Computed values

α-P4S4 (C2/c) / r²SCAN+D4 / V/N 23.4 A^3/atom; vs expt.: volume 23.57 Å³/atom (diffraction)
NbNiGe2(113) surface (P4/nmm) / DFT (r2SCAN) / surface formation energy 1.79 J/m2
LaCdGa (C2/m) / DFT (r2SCAN) / shear modulus G 36 GPa / elastic modulus (E) 89 GPa
CrTi2O5 (P-1), temperature: 600 / hybrid DFT (HSE06) (remark: without scattering by spins) / lattice contribution to the thermal conductivity at 600 K, maximum over all directions (Boltzmann transport, HSE06) 7.42 W/(m·K) / average lattice thermal conductivity without isotope scattering at 600 K from the Boltzmann transport equation using HSE06 6.72 W/(m·K) / lattice thermal conductivity along the a axis at 600 K from the Boltzmann transport equation with HSE06 7.04 W/(m·K) / lattice thermal conductivity along the b axis at 600 K from the Boltzmann transport equation with HSE06 6.64 W/(m·K) / c-axis κ_l at T = 600 K obtained by solving the BTE at the HSE06 level 6.75 W/(m·K)
monoclinic zinc molybdate / rev-vdW-DF2 / V/N 11.0 A^3/atom; vs expt.: ZnMoO4 (P-1): volume 14.27 Å³/atom (diffraction)
MgNi5B2(103) surface (Immm), spin-paired calculation / DFT (r2SCAN) / electron work function 4.89 eV
Cu2ZnSiTeSe3 (P1) / hybrid DFT (HSE06) / calculated lowest direct bandgap 1.79 eV
Mn2AlCr3Se8 (R-3m) / DFT (r2SCAN) / maximum local magnetic moment 4.24 μB / magnetisation μ_0M 0.73 T / min(E_non-FM) − E_FM 3 meV per magnetic atom
ScHfRuRh (F-43m) / DFT (r2SCAN) / ΔH_f -0.93 eV atom⁻¹
Sr2Cu5Al5 (Amm2), (031) surface / DFT (r2SCAN) / surface formation energy 1.15 J/m2
Rb6AlSb3 (P2_1/m) / r²SCAN+rVV10 / shear modulus G 8 GPa / elastic modulus (E) 21 GPa
chalcopyrite CuBSe2 (I-42d) / strained cells' stresses (r²SCAN) / longitudinal elastic constant supplied to AMSET 170 GPa
La4GeTe3 (Cmmm) / DFT-PBEsol / shear modulus G 31 GPa / elastic modulus (E) 79 GPa
Bi4MnFe3O12 (P1) / r²SCAN+U (remark: without scattering by spins) / κ_L along a at room temperature (BTE, r2SCAN+U) 2.86 W/(m·K) / r2SCAN+U phonon thermal conductivity in the b direction at room temperature from the Boltzmann transport equation 2.71 W/(m·K) / c-axis lattice thermal conductivity at room temperature from the Boltzmann transport equation with r2SCAN+U 2.90 W/(m·K) / phonon thermal conductivity κ_ph in the direction where it is highest, from the Boltzmann equation with r2SCAN+U at room temperature 3.00 W/(m·K) / average lattice thermal conductivity of the isotopically pure crystal at room temperature (BTE, r2SCAN+U) 2.70 W/(m·K)
LiRa3Ti5Ta3O21 (Cmc2_1) / DFT (r2SCAN) / crystal density 7.06 g cm⁻³ / decomposition energy (negative if stable) -3 meV per atom / cohesive energy 6.70 eV atom⁻¹
AgGaO2 (silver gallium oxide) (R-3m), temperature: 300 / Boltzmann equation in PET-MAD, on a structure that the potential relaxed and DFT didn't / mean lattice thermal conductivity κ_L at room temperature (BTE, machine learning potential) 21.69 W/(m·K) / κ_L along the highest-κ_L direction (BTE, MLIP, 300 K) 26.00 W/(m·K) / κ_L along the lowest-κ direction at room temperature (MLIP, BTE) 19.54 W/(m·K) / MLIP-based Boltzmann-transport lattice thermal conductivity anisotropy (highest/lowest direction) at room temperature 1.33 / directionally averaged lattice thermal conductivity κ_L of the isotopically pure crystal at room temperature from the phonon BTE with an ML potential 21.97 W/(m·K) / average phonon broadening relative to mode frequency at room temperature from the BTE with a machine-learning force field 1.60 %
CCl2F2 (CFC-12) (Fdd2) / BSE on r²SCAN / C K-edge linear dichroism 21.32 Mb / BSE depth of the lowest-energy C K-edge XAS peak below the CBM 5.2 eV
Ba3MnTa2O9 (barium manganese tantalate) (P-3m1) / DFT (r2SCAN) / compression modulus 148 GPa
Cd4BeTe5 (I-4), temperature: 300, grain: 20, mass of: Be, mass: 112.4 / Boltzmann equation in r²SCAN, with Be's mass set to 112.4 / κ_l,avg (300 K, BTE, r2SCAN, mass of one element modified) 4.28 W/(m·K) / lattice thermal conductivity along the most conductive direction at room temperature (BTE, r2SCAN, atomic mass of one element changed) 4.39 W/(m·K) / smallest principal component of the lattice thermal conductivity tensor at room temperature from the Boltzmann transport equation with r²SCAN and a modified mass for one element 4.05 W/(m·K) / κ_lat anisotropy ratio (max/min) at room temperature from the r2SCAN phonon BTE with mass substitution on a single element 1.08 / r2SCAN BTE isotope-pure κ_ph at room temperature, averaged over directions, with one element assigned a different mass 4.32 W/(m·K) / mean relative phonon linewidth at room temperature (BTE, r2SCAN, one element's mass changed) 1.80 %
SrTh2Te5 (P2_1/c) / r²SCAN+rVV10 / crystal density 7.36 g cm⁻³ / decomposition energy (negative if stable) -14 meV per atom / cohesive energy 4.99 eV atom⁻¹
CrAl7 (Cmmm) / DFT (r2SCAN) / ΔH_f -0.06 eV atom⁻¹; vs expt.: CrAl7 (C2/m): formation enthalpy -22.4 kcal/mol (298 K)
ThSiO4 (P21/c) / Boltzmann equation in r²SCAN / coherence fraction κ_C/(κ_P + κ_C) at room temperature from r2SCAN BTE calculations 9.81 % / max/min LTC anisotropy at room temperature (DFT-r2SCAN + BTE) 1.28 / lowest directional κ_L at room temperature (r2SCAN, phonon BTE) 3.45 W/(m·K) / mode-averaged phonon linewidth normalized by frequency at room temperature with the r2SCAN meta-GGA 1.9 % / average κ_L at room temperature (BTE, r2SCAN) 3.85 W/(m·K)
MgAuF5 (C2/c) / DFT (r2SCAN) / crystal density 5.43 g cm⁻³ / decomposition energy (negative if stable) 20 meV per atom / cohesive energy 3.67 eV atom⁻¹
Fe3Al (triiron aluminide) (Fm-3m), (331)-oriented surface / DFT (r2SCAN) / electron work function 4.33 eV